Calculated properties

[SCAN] Hg2Cd4SeTe5 [P3m1] (remark: doubtful: it includes the strain energy of another functional's geometry): E_form = -0.40 eV/atom
[r²SCAN] LiNaTe [P-62m, #189]: E_form = -1.17 eV/atom
[BEEF-vdW] FeNaO3 [R-3, #148]: E_form = -1.35 eV/atom
[SCAN] CaRuAl2 [P4/mmm]: E_form = -0.56 eV/atom
[GGA-PBEsol] F6HgIn2Mn [Fm-3m, #225]: E_form = -1.76 eV/atom
[r2SCAN+SOC] CaIr4Y [F-43m, #216]: E_form = -0.72 eV/atom
[PET-MAD-S 1.6 (machine-learned potential)] Ir2Bi2SeS [P21]: E_form = -0.33 eV/atom
[r²SCAN] LiTe2Y [R-3m, #166]: E_form = -1.55 eV/atom
[GAM] IrTi2 [I4/mcm, #140]: E_form = -0.27 eV/atom
[MACE-MPA-0 (machine-learned potential)] Ba4PCl5 [Immm]: E_form = -2.28 eV/atom
[r²SCAN] Au2Mn [I4/mmm, #139]: E_form = -0.31 eV/atom
[GGA-PBEsol] Ba2NiPt2 [P-3m1, #164]: E_form = -0.41 eV/atom
[SCAN+rVV10] OsTlOCl4 [C2/m]: E_form = -0.90 eV/atom
[PET-OMAD-S (machine-learned potential)] Ga5AlAs4Sb2 [P3m1]: E_form = -0.23 eV/atom
[optB88-vdW] AgCu2Ni9 [C2/m, #12] (remark: doubtful: it includes the strain energy of another functional's geometry): E_form = 0.08 eV/atom
[PET-MAD-S 1.6 (machine-learned potential)] InMg2N [P63/mmc, #194]: E_form = -0.62 eV/atom
[PET-OMat-S (machine-learned potential)] Ba3Rh6ZnCd2 [C2/m]: E_form = -0.18 eV/atom
[HSE] Ca3WO6 [C2/m]: E_form = -2.81 eV/atom [measured: Ca3WO6 (P21/c): formation enthalpy -2930 kJ/mol, or -3.04 eV/atom (298 K, thermochemical tables)]
[HSE] ZrMoTe4 [Pmmn] (remark: doubtful: it includes the strain energy of another functional's geometry): E_form = -0.55 eV/atom
[vdW-DF-cx] Hf3Se5Te [P3m1] (remark: doubtful: it includes the strain energy of another functional's geometry): E_form = -1.30 eV/atom
[HSE] AgSSeY [Cmm2, #35] (remark: doubtful: it includes the strain energy of another functional's geometry): E_form = -1.49 eV/atom
[DFT-LDA] TiRu2Ge [P4/mmm]: E_form = -0.66 eV/atom
[r²SCAN] CLa [I4/mmm, #139]: E_form = 0.13 eV/atom
[r2SCAN+rVV10] AsLiSr [P63/mmc, #194]: E_form = -1.22 eV/atom